DFT results

Ge2H6O2S [Cmcm] by rVV10 (remark: doubtful: two programs disagree under rVV10) => V/N 14 Å^3/atom
Nb2Mg4O9 [No. 176] by SevenNet-l3i5 (machine-learned potential) => V/N 11 Å^3/atom; vs experimental value: Nb2Mg4O9 (P-3c1): volume 10.79 Å³/atom (diffraction)
Sn2Mo5V [No. 115] by MACE-MPA-0 (machine-learned potential) => V/N 16 Å^3/atom
ordered In0.8Ga0.2P [No. 166] by DFT-PBEsol => V/N 20 Å^3/atom
BaMg2AgSi [I4mm], +2% biaxial strain in the (001) plane by DFT (r2SCAN) => V/N 26 Å^3/atom
BaScGeF [P4/nmm] by DFT (r2SCAN) => V/N 25 Å^3/atom
Al2Cr5Ti [No. 115] by PET-OMat-S (machine-learned potential) => V/N 13 Å^3/atom
W2VSi6 [No. 71], -0.8% uniaxial strain along [100] by MACE-MPA-0 (machine-learned potential) => V/N 13 Å^3/atom
ordered Hf0.5Zr0.5Mn2 [No. 216], spins tetrahedral by DFT (LDA) => V/N 13 Å^3/atom
C6H3F3 [No. 15], at 6 GPa by r2SCAN+D3(BJ) => V/N 8 Å^3/atom; vs experimental value: C6H3F3 (C2/c) at ambient pressure: volume 11.65 Å³/atom (233 K, diffraction)
AlZnPd2Sr [No. 119] by DFT (r2SCAN) => V/N 20 Å^3/atom
chalcopyrite lithium indium telluride by DFT-PBEsol => V/N 32 Å^3/atom